crystal, symmetry, functional, electronic permittivity by r2SCAN, expt.
antiperovskite Mg3SbN, -, r2SCAN, 10.39, -
cubic gallium(III) phosphide, -, r2SCAN, 9.36, electronic permittivity 9.1 (optical dielectric constant)
Be2SrN2, No. 140, r2SCAN, 4.66, -
sodium tetrafluoroantimonate(III), No. 13, r2SCAN, 2.12, -
YLi3N2, No. 164, r2SCAN, 6.10, -
ScBaBr5, No. 15, r2SCAN, 3.91, -
MgHgC2O6, No. 148, r2SCAN, 3.34, -
cobalt phosphosulphide, No. 31, r2SCAN, 17.02, -
triclinic disilver dimolybdate, -, r2SCAN, 5.48, -
SnSeS, No. 11, r2SCAN, 7.07, -
KCl3, Pnnm, r2SCAN, 3.00, -
TlCl, Cmcm, r2SCAN, 4.53, TlCl (Pm-3m): electronic permittivity 4.76 (293 K)
NaCsS, No. 129, r2SCAN, 3.60, -
ZnCdSrP2, No. 11, r2SCAN, 9.62, -
calcite-type scandium orthoborate, No. 167, r2SCAN, 3.63, -
LaB2N3, P-62m, r2SCAN, 5.48, -
AgCsTe, No. 129, r2SCAN, 6.00, -
ZrBaN2, No. 129, r2SCAN, 6.78, -
CaZnS4C4N4, No. 2, r2SCAN, 3.18, -
MgCu2S2, No. 164, r2SCAN, 7.46, -
tellurium(VI) oxide, No. 227, r2SCAN, 3.35, -
PbLuCuSe2S, Cmcm, r2SCAN, 10.26, -
ScAgS2, No. 156, r2SCAN, 7.41, -
Zn2GeSiAs4, I-4, r2SCAN, 12.01, -